Simulation summary

When CaGeO3 perovskite (Pnma) (uniaxial strain ε = +0.5% along [001]) is calculated with DFT (LDA), the computed band gap is 2.21 eV.
When trigonal Cd3HgZn2Te6 (P3m1) is calculated with evGW0@PBEsol, the computed band gap is 0.94 eV.
Experimentally, unstrained As2Se3 (amorphous) has an optical gap of 1.76 eV (Tauc plot). When trigonal As2Se3 (P-3m1) (+2.4% (0001) biaxial strain, out-of-plane dimension fixed) is calculated with optB86b-vdW, the computed band gap is 0.28 eV.
We ran WC on trigonal Cd4Zn2Se5Te (P3m1) (at p = 2 GPa) and found that its computed band gap is 0.00 eV.
As measured, CdTe (F-43m) has a band gap of 1.4 eV (298 K, direct). We ran DFT-HSE06 on zinc-blende CdTe and found that its computed band gap is 1.53 eV.
When full-Heusler NbFe2Al (biaxial ε∥ = +1%, (110) plane) is calculated with DFT-HSE06, the computed band gap is 1.02 eV.
We ran WC on tetragonal LaAu2Zn2 (I4/mmm) (+1.5% strain along [001], no Poisson relaxation) and found that its computed band gap is 0.00 eV.
When orthorhombic Rb4I3BrF4 (Amm2) (uniaxial strain ε = +0.5% along [001]) is calculated with CAM-B3LYP, the computed band gap is 5.57 eV.
We ran r²SCAN+D3(BJ) on AlPTeSe3 (P1) and found that its computed band gap is 1.03 eV.
When monoclinic Y4HfZrN6 (C2/m) is calculated with r²SCAN+SOC, the computed band gap is 0.00 eV.
When tetragonal Rb4SSe (P4/mmm) is calculated with DFT-HSE06, the computed band gap is 2.79 eV.
Experiment gives unstrained Ba3Sc2Cu2O5S2 (I4/mmm) a band gap of 3.27 eV (powder, diffuse reflectance). When tetragonal Ba3Sc2Cu2O5S2 (I4/mmm) (-2.25% strain along [001], no Poisson relaxation) is calculated with GAM, the computed band gap is 2.15 eV.